| compound | system | theory | remark | top zone-centre optical mode [cm⁻¹] | measured |
|---|---|---|---|---|---|
| Bi-I | -0.5% (0001) biaxial strain | r2SCAN meta-GGA | without LO-TO splitting | 116 | unstrained Bi (rhombohedral (A7), R-3m): highest zone-centre phonon 98 cm⁻¹ (Raman) |
| alpha-cristobalite SiO2 | P = 6 GPa | PET-OMat-S (machine-learned potential) | without LO-TO splitting | 1127 | SiO2 (P41212) at ambient pressure: highest zone-centre phonon 1196 cm⁻¹ (powder, infrared spectroscopy) |